CoO8Sr4Ti (Cmmm, No. 65)
functional: HSE06
largest absolute integrated magnetization in any Co atomic sphere: 0.99 μ_B

CaFeO5Sb (C2/c, No. 15)
functional: HSE06
largest absolute integrated magnetization in any Fe atomic sphere: 3.81 μ_B
largest absolute integrated magnetization in any O atomic sphere: 0.14 μ_B

C6H10Cl4CuN8 (P21/c, No. 14)
functional: HSE06
largest absolute integrated magnetization in any Cu atomic sphere: 0.69 μ_B

Ca3Cr2O8 (C2)
functional: HSE06
largest absolute integrated magnetization in any Cr atomic sphere: 0.77 μ_B

BaCr2FeO8 (P-1, No. 2)
functional: HSE06
largest absolute integrated magnetization in any Fe atomic sphere: 3.46 μ_B

lacunar spinel GaNb4Se8
functional: HSE06
largest absolute integrated magnetization in any Nb atomic sphere: 0.83 μ_B

Be2F8K3 (R-3m, No. 166)
functional: HSE06
largest absolute integrated magnetization in any F atomic sphere: 0.17 μ_B

AgF2 (Cmce, No. 64)
functional: HSE06
largest absolute integrated magnetization in any Ag atomic sphere: 0.60 μ_B
experiment: AgF2 (Pbca): ordered moment = 0.7 μB (powder, for Ag, neutron diffraction)

CsLuNiO3 (Cmcm, No. 63)
functional: HSE06
largest absolute integrated magnetization in any Ni atomic sphere: 1.59 μ_B

CoSbTe (P2/m, No. 10)
functional: HSE06
largest absolute integrated magnetization in any Co atomic sphere: 1.06 μ_B

PbCo2SbO6 (R3)
functional: HSE06
largest absolute integrated magnetization in any Co atomic sphere: 2.58 μ_B

MnO4Tb (I41/amd, No. 141)
functional: HSE06
remark: 4f moments left out
largest absolute integrated magnetization in any Mn atomic sphere: 1.55 μ_B

CeFr2I6Li (Fm-3m, No. 225)
functional: HSE06
largest absolute integrated magnetization in any Ce atomic sphere: 1.00 μ_B

Cs2Rb3UO6 (C2/m)
functional: HSE06
largest absolute integrated magnetization in any O atomic sphere: 0.15 μ_B

Ag2Br8RbTe (P-1, No. 2)
functional: HSE06
largest absolute integrated magnetization in any Br atomic sphere: 0.25 μ_B
largest absolute integrated magnetization in any Ag atomic sphere: 0.12 μ_B

Mn2NiO4 (P1, No. 1)
functional: HSE06
largest absolute integrated magnetization in any Mn atomic sphere: 4.00 μ_B
largest absolute integrated magnetization in any Ni atomic sphere: 1.68 μ_B
largest absolute integrated magnetization in any O atomic sphere: 0.11 μ_B